Crystal; Symmetry; measured; Method; Remark; Result
Al2 B3 P5; Imm2, #44; -; DFT (PBEsol); -; "G_Hill 83.46 GPa; VRH Young's modulus 203.1 GPa; isotropic Poisson ratio (VRH) 0.217; H_V (empirical estimate) 12.60 GPa; longitudinal acoustic velocity (polycrystalline average) 9.178 km/s; transverse elastic wave velocity in the polycrystal 5.519 km/s"
S4 Se1 Sn1; P2/m, #10; -; rVV10; -; "G_Hill 20.12 GPa; VRH Young's modulus 50.98 GPa; isotropic Poisson ratio (VRH) 0.267"
Ca1 N1 Pt1; P4/mmm, #123; -; PET-MAD-S 1.6 (machine-learned potential); -; "G_Hill 53.33 GPa; VRH Young's modulus 137.4 GPa; elastic constant C11 118.9 GPa; elastic constant C12 50.77 GPa; elastic constant C13 59.10 GPa; elastic constant C33 616.3 GPa"
WSn3S5Se3; Pm; -; r²SCAN+rVV10; -; "G_Hill 21.37 GPa; VRH Young's modulus 53.01 GPa; isotropic Poisson ratio (VRH) 0.240"
Y2VAsO8; I-4m2; -; LDA+U; -; "G_Hill 56.77 GPa; VRH Young's modulus 151.3 GPa; elastic constant C11 271.7 GPa; elastic constant C12 52.58 GPa; elastic constant C13 97.11 GPa; elastic constant C33 342.2 GPa"
N1 Pt6 Zn2; Fm-3m, #225; -; PET-OMat-S (machine-learned potential); -; "G_Hill 37.31 GPa; VRH Young's modulus 105.4 GPa; elastic constant C11 258.6 GPa; elastic constant C12 173.9 GPa; elastic constant C44 34.27 GPa; isotropic Poisson ratio (VRH) 0.413"
Nb3FeRh2; P4/mmm; -; PET-OMat-S (machine-learned potential); -; "G_Hill 54.31 GPa; VRH Young's modulus 149.7 GPa; elastic constant C11 298.5 GPa; elastic constant C12 139.0 GPa; elastic constant C13 160.7 GPa; elastic constant C33 332.3 GPa"
Co1 In2; P4/mmm, #123; -; SevenNet-0 (machine-learned potential); -; "G_Hill 23.13 GPa; VRH Young's modulus 64.18 GPa; elastic constant C11 124.0 GPa; elastic constant C12 67.36 GPa; elastic constant C13 78.42 GPa; elastic constant C33 176.2 GPa"
Ag1 Cu2 Pt1; P2/m, #10; -; EAM (force field); -; "G_Hill 42.50 GPa; VRH Young's modulus 114.7 GPa; isotropic Poisson ratio (VRH) 0.350; longitudinal acoustic velocity (polycrystalline average) 3.751 km/s; transverse elastic wave velocity in the polycrystal 1.802 km/s; θ_D from the mean sound velocity 252.5 K"
ordered Mg0.25Hg0.75Se; I-42m, #121; -; PET-MAD-S 1.6+D3(BJ) (machine-learned potential); -; "G_Hill 13.10 GPa; VRH Young's modulus 36.07 GPa; elastic constant C11 57.92 GPa; elastic constant C12 44.15 GPa; elastic constant C13 44.16 GPa; elastic constant C33 58.30 GPa"
Ir2 Mo1 Ti3; Cmmm, #65; -; MACE-MPA-0 (machine-learned potential); -; "G_Hill 81.84 GPa; VRH Young's modulus 215.8 GPa; isotropic Poisson ratio (VRH) 0.318; longitudinal acoustic velocity (polycrystalline average) 5.183 km/s; transverse elastic wave velocity in the polycrystal 2.676 km/s; θ_D from the mean sound velocity 360.8 K"
Ni3Co4Ge2; P-3m1; -; DFT (r2SCAN); doubtful; "G_Hill 60.97 GPa; VRH Young's modulus 164.9 GPa; elastic constant C11 329.7 GPa; elastic constant C12 141.7 GPa; elastic constant C13 93.66 GPa; elastic constant C33 354.5 GPa"
Ca1 Ga2 Se4; I422, #97; -; PET-OMAD-S (machine-learned potential); -; "G_Hill 21.72 GPa; VRH Young's modulus 54.28 GPa; elastic constant C11 50.82 GPa; elastic constant C12 29.27 GPa; elastic constant C13 17.63 GPa; elastic constant C33 101.5 GPa"
Lu2 Mg1 O4; Fd-3m, #227; -; PET-OMat-S+D3(BJ) (machine-learned potential); -; "G_Hill 61.92 GPa; VRH Young's modulus 160.9 GPa; elastic constant C11 197.7 GPa; elastic constant C12 101.2 GPa; elastic constant C44 73.14 GPa; isotropic Poisson ratio (VRH) 0.299"
Cd1 Mg1 Te4 Zn2; I-4, #82; -; PET-MAD-S 1.6 (machine-learned potential); -; "G_Hill 17.39 GPa; VRH Young's modulus 45.82 GPa; Γ-point frequency of the computational cell's topmost phonon branch 252.4 1/cm; mixing energy relative to MgZnTe2 and CdZnTe2 in the I-42d structure -1.532 meV/atom; isotropic Poisson ratio (VRH) 0.318; longitudinal acoustic velocity (polycrystalline average) 3.551 km/s"
RuRhZnSn; F-43m; -; MACE-MPA-0 (machine-learned potential); -; "G_Hill 74.78 GPa; VRH Young's modulus 196.1 GPa; elastic constant C11 246.1 GPa; elastic constant C12 136.3 GPa; elastic constant C44 91.94 GPa; isotropic Poisson ratio (VRH) 0.311"
Al1 As3 In5 N3; P3m1, #156; -; PET-OMat-S (machine-learned potential); -; "G_Hill 27.64 GPa; VRH Young's modulus 73.45 GPa; elastic constant C11 108.0 GPa; elastic constant C12 49.04 GPa; elastic constant C13 47.48 GPa; elastic constant C33 142.6 GPa"
TiPtCu2; Cmcm; -; SevenNet-0 (machine-learned potential); -; "G_Hill 20.78 GPa; VRH Young's modulus 59.28 GPa; isotropic Poisson ratio (VRH) 0.426; longitudinal acoustic velocity (polycrystalline average) 3.827 km/s; transverse elastic wave velocity in the polycrystal 1.373 km/s; θ_D from the mean sound velocity 193.0 K"
Cu1 O1 Te1 Y1; P4/nmm, #129; -; PET-OMAD-S (machine-learned potential); -; "G_Hill 32.13 GPa; VRH Young's modulus 84.62 GPa; elastic constant C11 164.9 GPa; elastic constant C12 53.71 GPa; elastic constant C13 47.36 GPa; elastic constant C33 94.08 GPa"
H2AlI5; P1; -; PET-OMat-S+D3(BJ) (machine-learned potential); -; "G_Hill 5.88 GPa; VRH Young's modulus 14.15 GPa; isotropic Poisson ratio (VRH) 0.204"
Ni2 Ta1 Ti3; Fmm2, #42; -; SevenNet-0 (machine-learned potential); -; "G_Hill 33.66 GPa; VRH Young's modulus 94.14 GPa; isotropic Poisson ratio (VRH) 0.398; longitudinal acoustic velocity (polycrystalline average) 4.944 km/s; transverse elastic wave velocity in the polycrystal 2.033 km/s; θ_D from the mean sound velocity 277.6 K"
H2 In2 O2 S1 Se1; Pm, #6; -; DFT (PBEsol); -; "G_Hill 14.70 GPa; VRH Young's modulus 39.84 GPa; Γ-point frequency of the computational cell's topmost phonon branch 3300 1/cm; mixing energy relative to InHOSe and InHOS in the P21/m structure 5.371 meV/atom; isotropic Poisson ratio (VRH) 0.356; longitudinal acoustic velocity (polycrystalline average) 3.693 km/s"
O4 Zn2 Zr1; Pbam, #55; -; rigid-ion Morse (force field); -; "G_Hill 71.89 GPa; VRH Young's modulus 190.1 GPa; isotropic Poisson ratio (VRH) 0.322; longitudinal acoustic velocity (polycrystalline average) 6.879 km/s; transverse elastic wave velocity in the polycrystal 3.525 km/s; θ_D from the mean sound velocity 517.4 K"
In5Ga2As3Sb4; R3m; -; PET-MAD-S 1.6 (machine-learned potential); -; "G_Hill 24.17 GPa; VRH Young's modulus 62.15 GPa; elastic constant C11 82.56 GPa; elastic constant C12 31.17 GPa; elastic constant C13 28.09 GPa; elastic constant C33 96.25 GPa"
B1 Hg2 Li1 Se4; I-4, #82; -; MACE-MPA-0 (machine-learned potential); -; "G_Hill 16.91 GPa; VRH Young's modulus 45.03 GPa; elastic constant C11 62.77 GPa; elastic constant C12 40.05 GPa; elastic constant C13 35.32 GPa; elastic constant C33 55.37 GPa"
Nb1 O10 V3; Pm, #6; -; MACE-MPA-0+D3(BJ) (machine-learned potential); -; "G_Hill 36.93 GPa; VRH Young's modulus 96.01 GPa; Γ-point frequency of the computational cell's topmost phonon branch 972.9 1/cm; isotropic Poisson ratio (VRH) 0.300; longitudinal acoustic velocity (polycrystalline average) 5.968 km/s; transverse elastic wave velocity in the polycrystal 3.191 km/s"
Bi2 F1 O4 Sc1; C2/m, #12; -; DFT (PBEsol); -; "G_Hill 39.86 GPa; VRH Young's modulus 106.6 GPa; isotropic Poisson ratio (VRH) 0.337; longitudinal acoustic velocity (polycrystalline average) 4.382 km/s; transverse elastic wave velocity in the polycrystal 2.174 km/s"
Al1 O6 Sr2 Ta1; C2/m, #12; -; MACE-MPA-0 (machine-learned potential); -; "G_Hill 96.79 GPa; VRH Young's modulus 241.8 GPa; isotropic Poisson ratio (VRH) 0.249; longitudinal acoustic velocity (polycrystalline average) 6.651 km/s; transverse elastic wave velocity in the polycrystal 3.844 km/s; θ_D from the mean sound velocity 552.6 K"
Ca1 Ga1 Ir1 Zn1; R3m, #160; -; PET-OMAD-S (machine-learned potential); -; "G_Hill 22.17 GPa; VRH Young's modulus 59.62 GPa; elastic constant C11 135.2 GPa; elastic constant C12 92.67 GPa; elastic constant C13 24.49 GPa; elastic constant C33 77.16 GPa"
TiAgCu4; F-43m; -; PET-MAD-S 1.6 (machine-learned potential); -; "G_Hill 64.59 GPa; VRH Young's modulus 166.7 GPa; elastic constant C11 196.3 GPa; elastic constant C12 100.6 GPa; elastic constant C44 78.93 GPa; isotropic Poisson ratio (VRH) 0.290"
Ag2 In1 Mg3; P4/mmm, #123; -; MACE-MPA-0 (machine-learned potential); -; "G_Hill 18.93 GPa; VRH Young's modulus 50.22 GPa; elastic constant C11 64.84 GPa; elastic constant C12 42.38 GPa; elastic constant C13 42.19 GPa; elastic constant C33 53.12 GPa"
zinc blende GaSb; F-43m, #216; shear modulus 34.2 GPa (isotropic average of measured elastic constants), Young's modulus 85 GPa (polycrystal, 298 K), C11 88.34 GPa (single crystal, 300 K), C12 40.3 GPa (cubic), C44 43.24 GPa (single crystal, 293 K, ultrasonic), Poisson's ratio 0.31 (zincblende); PET-OMAD-S (machine-learned potential); -; "G_Hill 26.31 GPa; VRH Young's modulus 66.76 GPa; elastic constant C11 71.03 GPa; elastic constant C12 36.57 GPa; elastic constant C44 34.95 GPa; isotropic Poisson ratio (VRH) 0.269"